DFT results

tetragonal AlGaSSe₂ in P4₃
functional: r²SCAN
volume: 27.4 Å³ per atom

tetragonal ordered SrZn₂Sn₀.₂₅Ge₀.₂₅Si₁.₅ in I4̄2m
functional: r²SCAN
volume: 19.9 Å³ per atom

tetragonal ordered TiCo₂Ga₀.₅Al₀.₅ in P4/mmm, P4/mmm-ordered, unlike-pair fraction 33%
functional: r²SCAN
volume: 12.1 Å³ per atom

tetragonal RuCu₅ in P4/mmm
functional: r²SCAN+SOC
volume: 11.9 Å³ per atom

CaGa2Sb in P4/mmm
functional: r²SCAN
volume: 23.0 Å³ per atom

monoclinic MoPt₃Ni in C2/c
functional: r²SCAN
volume: 14.4 Å³ per atom

L10 FeNi in P4/mmm, -1.2% uniaxial strain along [001]
functional: EAM (force field)
volume: 10.3 Å³ per atom
experiment: unstrained FeNi (P4/mmm): volume 11.49 Å³/atom (diffraction)

Mo4SSe3Te4 in Cm
functional: rev-vdW-DF2
volume: 22.7 Å³ per atom

rhombohedral Ag₂SnCl₆ in R3̄, under biaxial strain of -2% in the (0001) plane
functional: r²SCAN+D3(BJ)
volume: 23.3 Å³ per atom

FeIr2 in Fmmm
functional: PET-OMat-S (machine-learned potential)
volume: 13.2 Å³ per atom

rhombohedral HfSc₃Zn₂Al₆ in R3m
functional: vdW-DF3-opt1
volume: 17.0 Å³ per atom

In4AlPAs4 in Imm2
functional: GGA-PBEsol
volume: 26.4 Å³ per atom